At the DFT (PBEsol) level, As3 In1 W1 (space group R-3c) shows a density of 8.175 g/cm³, a mean distance to the nearest neighbour of 2.535 Å, a lattice constant a of 6.929 Å, a lattice constant c of 15.34 Å and a mean distance from the In site to its 11 nearest neighbours of 3.252 Å.
According to DFT (PBEsol), Al4 Ce1 (space group I4/mmm) has a density of 4.155 g/cm³, a mean distance to the nearest neighbour of 2.688 Å, a lattice constant a of 4.187 Å, a lattice constant c of 11.31 Å and a mean distance from the Ce site to its 16 nearest neighbours of 3.365 Å. As measured, it has a density of 4.253 g/cm³ (tetragonal, X-ray density) and a = 4.374, c = 10.12 Å (D1_3 type, body-centred tetragonal, X-ray diffraction).
At the DFT (PBEsol) level, H2 Hg1 O4 Si1 (space group Pm) shows a density of 7.122 g/cm³, a mean distance to the nearest neighbour of 1.395 Å, a lattice constant a of 4.624 Å, a lattice constant b of 2.857 Å, a lattice constant c of 5.209 Å and a β of the conventional cell of 93.43 °.
According to DFT (PBEsol), HgCr2S4 (space group Fd-3m) (+1.5% uniaxial strain along [001]) has a density of 5.452 g/cm³, a mean distance to the nearest neighbour of 2.399 Å, a shortest distance from Hg to its first shell of neighbours of 2.501 Å, a longest distance from Hg to its first shell of neighbours of 2.501 Å and a mean transverse strain of -0.581 %. Measurements on unstrained HgCr2S4 (spinel, Fd-3m) find a density of 5.32 g/cm³.
At the DFT (PBE) level, Bi1 O6 Rb1 Zr2 (space group P4/mmm) shows a density of 6.540 g/cm³, a mean distance to the nearest neighbour of 2.245 Å, a lattice constant a of 4.178 Å, a lattice constant c of 8.332 Å and a mean distance from the Rb site to its 12 nearest neighbours of 3.091 Å.
At the DFT (PBEsol) level, Cu1 Ru1 (space group P-6m2) shows a density of 10.82 g/cm³, a mean distance to the nearest neighbour of 2.607 Å, a lattice constant a of 2.607 Å, a lattice constant c of 4.291 Å and a mean distance from the Cu site to its 12 nearest neighbours of 2.614 Å.
At the DFT (PBEsol) level, Rh2 Th1 (space group Fd-3m) shows a density of 13.51 g/cm³, a mean distance to the nearest neighbour of 2.823 Å, a lattice constant a of 7.552 Å and a mean distance from the Rh site to its 6 nearest neighbours of 2.670 Å.
At the DFT (PBEsol) level, Bi2 Pd3 Se2 (space group R-3m) shows a density of 10.18 g/cm³, a mean distance to the nearest neighbour of 2.601 Å, a lattice constant a of 5.956 Å, a lattice constant c of 14.26 Å and a mean distance from the Se site to its 3 nearest neighbours of 2.459 Å.
At the PBE+D3(BJ) level, yttrium oxyiodide (space group P4/nmm) shows a density of 5.522 g/cm³, a mean distance to the nearest neighbour of 2.612 Å, a lattice constant a of 3.914 Å, a lattice constant c of 9.099 Å and a mean distance from the Y site to its 4 nearest neighbours of 2.242 Å. As measured, YOI (P4/nmm) has a = 3.92 Å.
At the rVV10 level, w-boron nitride (space group P6₃mc) shows a density of 3.413 g/cm³, a mean distance to the nearest neighbour of 1.573 Å, a lattice constant a of 2.564 Å, a lattice constant c of 4.242 Å and a shortest distance from B to another atom of 1.573 Å. In the lab, it shows a density of 3.48 g/cm³ (wurtzite, 300 K) and a = 2.55, c = 4.213 Å (w-BN, 298 K, X-ray structural analysis).
According to DFT (PBEsol), germanium (space group P6₃/mmc) has a density of 6.530 g/cm³, a mean distance to the nearest neighbour of 2.938 Å, a lattice constant a of 2.938 Å, a lattice constant c of 9.880 Å and a mean distance from the Ge site to its 12 nearest neighbours of 2.967 Å. As measured, Ge (Fd-3m) has a density of 5.36 g/cm³ (298 K).
According to DFT (PBEsol), Bi1 In2 Sb1 Te4 (space group C2/m) has a density of 7.071 g/cm³, a mean distance to the nearest neighbour of 3.124 Å, a lattice constant a of 14.88 Å, a lattice constant b of 4.450 Å, a lattice constant c of 7.709 Å and a β of the conventional cell of 99.95 °.